Ga5N4P (R3m) by DFT (r2SCAN) → mean atomic volume 13.0 Å^3/atom
Ge6TiTe8 (R-3) by MVS → calculated smallest valence-to-conduction band gap at the same k-point 0.787 eV
C2N2Se (Cmce), at 4 GPa by DFT (LDA) → mean atomic volume 15.5 Å^3/atom [lab value: C2N2Se (Pbca) at ambient pressure: volume = 18.94 Å³/atom (200 K, diffraction)]
Nb3W2Mo3 (Immm), +1% biaxial strain in the (001) plane by DFT (r2SCAN) → distance from niobium to the furthest atom in its first coordination sphere 3.234 Å, lattice strain Δd/d_0 of the (001) planes -0.914 %
Mg4RuCu3 (P4/mmm) by PET-OMat-S (machine-learned potential) → isotropic shear modulus μ (Hill approximation) 29.23 GPa, VRH Young's modulus 77.50 GPa, C11 84.61 GPa, C12 72.27 GPa, C13 64.00 GPa, C33 97.63 GPa
TaPd (P4/nmm) by SCAN → heat of formation -0.39 eV per atom
PtPd3Fe4 (I4/mmm) by EAM (force field) → isotropic shear modulus μ (Hill approximation) 56.42 GPa, VRH Young's modulus 153.2 GPa, C11 232.3 GPa, C12 154.9 GPa, C13 161.4 GPa, C33 197.6 GPa
Pd4Ag5 (C2/m), -1.5% (001) biaxial strain by MS0 → DOS within ~0.2 eV of E_F 0.366 states/eV per atom
Mn3Co3Ni4 (P3m1) by DFT (PBEsol) → DOS within ~0.2 eV of E_F 1.345 states/eV per atom, spin polarisation in the vicinity of the Fermi level -19.32 %, maximum local spin moment 1.646 μ_B
La5As4Sb (I4/mmm), -0.75% (001) biaxial strain by PET-OMat-S (machine-learned potential) → strain energy 1.731 meV per atom, average in-plane stress (tensile positive) -1.211 GPa
ScGa3Al3Sb7 (R3m) by hybrid DFT (HSE06) → calculated E_g 1.03 eV
Sn6Ge2TeSe7 (I4/mmm) by PET-OMAD-S (machine-learned potential) → heat of formation -0.36 eV per atom
monoclinic perovskite bismuth manganite (C2/c), ferromagnetic configuration by DFT (r2SCAN) → length of lattice vector a 9.588 Å, b-axis length 5.538 Å, unit-cell parameter c 9.680 Å, calculated density 8.492 g/cm^3, mean NN distance 2.028 Å, β (conventional cell) 108.3 degrees [lab value: BiMnO3 (perovskite): density = 8.43 g/cm³ (from unit-cell volume); BiMnO3 (C2/c): a = 9.552, b = 5.627, c = 9.878 Å (single crystal, 300 K, single-crystal X-ray diffraction, on the paper's own axes)]
Ba3Cu2P4 (C2/m), lattice parameters set to Ba3Ag2P4 values by HISS → calculated E_g 0.00 eV
WAlO4 (C2/m), +1.2% biaxial strain in the (001) plane by DFT (r2SCAN) → calculated E_g 1.40 eV
MnCu4S5 (I-4), -1% biaxial strain in the (001) plane by MACE-MPA-0 (machine-learned potential) → mean atomic volume 17.9 Å^3/atom
V3TeSe5 (Cm), lattice parameters set to Ta3TeSe5 values by r2SCAN+D3(BJ) (remark: doubtful) → DOS within ~0.2 eV of E_F 0.437 states/eV per atom
NaTaI6 (C2/m) by HSE06+D3 → minimum first-shell coordination distance d_min of Na 3.114 Å, distance from sodium to the furthest atom in its first coordination sphere 3.375 Å
KScTe2 (R-3m) by PET-OMat-S (machine-learned potential) → C44 17.23 GPa, ν (Hill average) 0.258, longitudinal sound speed in the polycrystalline material 3.513 km s⁻¹, transverse elastic wave velocity in the polycrystal 2.006 km s⁻¹, θ_D from the mean sound velocity 206.8 K
TiCo6Al6 (Immm), +2% (001) biaxial strain by EAM (force field) (remark: doubtful: it relaxed to a cell whose proportions differ from the given one's by over 8%) → strain energy 4.474 meV per atom, average in-plane stress (tensile positive) 2.396 GPa
Nb2NiBi (P21/m), +0.5% biaxial strain in the (010) plane by HSEsol+SOC → DOS within ~0.2 eV of E_F 0.527 states/eV per atom, strain energy 0.410 meV per atom, average in-plane stress (tensile positive) 0.575 GPa
Hf3VFe4 (P4/mmm) by DFT (PBEsol) → lowest optical phonon frequency at Γ (imaginary shown as negative) 54.11 1/cm
NpAsS (P4/nmm), +1.5% (001) biaxial strain, out-of-plane dimension fixed by hybrid DFT (HSE06) (remark: doubtful: the k-mesh, or the interpolation on it, may be too coarse) → net magnetic moment μ 1.25 Bohr magnetons per atom
Cd2HgZnS4 (Pm), Pm configuration, 46% heteroatomic pairs by SevenNet-0 (machine-learned potential) → E_rel (reference: Pm ordering, 62% unlike pairs) 0.295 meV per atom